Simulation summary

PBEsol gives monoclinic MoWN3F3 [Cm] a density of states within about 0.2 eV of the Fermi level of 0.386 states/eV per atom.

r2SCAN predicts that double perovskite MoCoBa2O6 has a density of states within about 0.2 eV of the Fermi level of 0.465 states/eV per atom, a spin polarisation near the Fermi level of -100 % and a largest spin moment on one atom of 2.713 μB. As measured, it has an ordered moment of 2 μB (for Co, 4 K, neutron diffraction).

PBEsol predicts that CsCl-type CdAu (+0.8% biaxial strain in the (001) plane) has a density of states within about 0.2 eV of the Fermi level of 0.241 states/eV per atom, a mean Fermi velocity of 15.18 10⁵ m/s, an energy relative to the unstrained cell of 0.159 meV/atom and a mean in-plane stress, positive in tension of 0.137 GPa.

PBE gives PtNiGeSi [Pmc21] a density of states within about 0.2 eV of the Fermi level of 0.265 states/eV per atom.

RPBE+D3 gives In [Pm-3m] a density of states within about 0.2 eV of the Fermi level of 0.564 states/eV per atom, a mean Fermi velocity of 13.06 10⁵ m/s, an elastic constant C11 of 74.05 GPa, an elastic constant C12 of 13.21 GPa and an elastic constant C44 of -4.95 GPa.

PBEsol gives orthorhombic TaTiO4 [Cmmm] a density of states within about 0.2 eV of the Fermi level of 0.536 states/eV per atom, a spin polarisation near the Fermi level of 38.63 % and a largest spin moment on one atom of 0.310 μB.

PBE+U predicts that trigonal Cu3CdO4 [P3m1] has a density of states within about 0.2 eV of the Fermi level of 0.393 states/eV per atom, a spin polarisation near the Fermi level of -76.45 % and a largest spin moment on one atom of 0.717 μB.

r2SCAN predicts that Ta2VC3 [I4/mmm] (+1.5% biaxial strain in the (001) plane) has a density of states within about 0.2 eV of the Fermi level of 0.416 states/eV per atom, an energy relative to the unstrained cell of 11.47 meV/atom and a mean in-plane stress, positive in tension of 11.07 GPa.

LDA predicts that hexagonal Co6WTa [P-6m2] has a density of states within about 0.2 eV of the Fermi level of 0.950 states/eV per atom.

r2SCAN gives orthorhombic GaIn [Aem2] (+2.4% uniaxial strain along [001], other dimensions held) a density of states within about 0.2 eV of the Fermi level of 0.205 states/eV per atom, an energy relative to the unstrained cell of 3.191 meV/atom and a uniaxial stress, positive in tension of 1.851 GPa.

LAK gives trigonal SnTiTe4 [P3m1] a density of states within about 0.2 eV of the Fermi level of 0.402 states/eV per atom.

LDA predicts that a two-dimensional crystal of ReMoSe3S has a density of states within about 0.2 eV of the Fermi level of 0.450 states/eV per atom.

PBE gives orthorhombic NiPtFe2 [Cmmm] a density of states within about 0.2 eV of the Fermi level of 0.617 states/eV per atom, a mean Fermi velocity of 4.272 10⁵ m/s, a spin polarisation near the Fermi level of -41.06 % and a largest spin moment on one atom of 2.697 μB.

PBEsol gives ZrHfCN [Cm] (+1% biaxial strain in the (010) plane) a density of states within about 0.2 eV of the Fermi level of 0.248 states/eV per atom.

PBEsol predicts that monoclinic Al6Cu2Ir [P2/m] (at 12 GPa) has a density of states within about 0.2 eV of the Fermi level of 0.303 states/eV per atom.

SCAN gives tetragonal NbHfSr2O6 [P4/mmm] a density of states within about 0.2 eV of the Fermi level of 0.228 states/eV per atom.

PBE predicts that a two-dimensional crystal of MoWSe6 has a density of states within about 0.2 eV of the Fermi level of 0.416 states/eV per atom.

PBEsol predicts that hexagonal WTiCP [P-6m2] (-0.5% uniaxial strain along [0001]) has a density of states within about 0.2 eV of the Fermi level of 0.416 states/eV per atom, an energy relative to the unstrained cell of 0.289 meV/atom and a uniaxial stress, positive in tension of -1.337 GPa.

PBEsol predicts that a sheet of VS2 (+2.4% biaxial strain in its plane) (remark: doubtful: the cells may be in different spin or electronic states, so their differences needn't come from the stated change) has a density of states within about 0.2 eV of the Fermi level of 0.630 states/eV per atom, an energy relative to the unstrained cell of 8.537 meV/atom and a mean in-plane stress, positive in tension of 2.345 N/m.

WC gives a two-dimensional crystal of Al2ZnSe4 a density of states within about 0.2 eV of the Fermi level of 0.180 states/eV per atom.

LDA (VWN) predicts that rhombohedral GeNbO4 [R-3m] has a density of states within about 0.2 eV of the Fermi level of 0.265 states/eV per atom.

AM05 gives α-Zr [P63/mmc] a density of states within about 0.2 eV of the Fermi level of 1.020 states/eV per atom and a mean Fermi velocity of 2.887 10⁵ m/s.

PBEsol gives orthorhombic TaNbSiGe [Pmmm] a density of states within about 0.2 eV of the Fermi level of 0.476 states/eV per atom and a mean Fermi velocity of 7.122 10⁵ m/s.

r2SCAN gives hexagonal ZnSiN2 [P-6m2] (remark: doubtful) a density of states within about 0.2 eV of the Fermi level of 0.078 states/eV per atom.

PBE predicts that Hf3ZrCN3 [Pmm2] has a density of states within about 0.2 eV of the Fermi level of 0.290 states/eV per atom.

rSCAN gives LiLaVAs2 [Pmmm] (+2.4% biaxial strain in the (100) plane) a density of states within about 0.2 eV of the Fermi level of 0.540 states/eV per atom, a spin polarisation near the Fermi level of 20.43 % and a largest spin moment on one atom of 2.212 μB.

r2SCAN gives tetragonal Cu2Sc [I4/mmm] (at 10 GPa) a density of states within about 0.2 eV of the Fermi level of 0.339 states/eV per atom and a mean Fermi velocity of 5.480 10⁵ m/s.

PBEsol predicts that Th2Sn3Bi3 [R-3m] (+3% uniaxial strain along [0001]) (remark: doubtful) has a density of states within about 0.2 eV of the Fermi level of 0.667 states/eV per atom and an energy relative to the unstrained cell of 5.834 meV/atom.

AM05 gives hexagonal NiP [P6_3/mmc] (on the lattice of NiAs) a density of states within about 0.2 eV of the Fermi level of 0.642 states/eV per atom, a mean Fermi velocity of 4.612 10⁵ m/s and a largest spin moment on one atom of 0.000 μB.

r2SCAN+rVV10 gives hexagonal HgSiNP [P-6m2] a density of states within about 0.2 eV of the Fermi level of 0.817 states/eV per atom.

PBE predicts that Sc4YN5 [I4/mmm] has a density of states within about 0.2 eV of the Fermi level of 0.021 states/eV per atom.

rSCAN gives tetragonal Ni2PtCoFe6 [P4mm] a density of states within about 0.2 eV of the Fermi level of 0.629 states/eV per atom, a spin polarisation near the Fermi level of -60.83 % and a largest spin moment on one atom of 3.069 μB.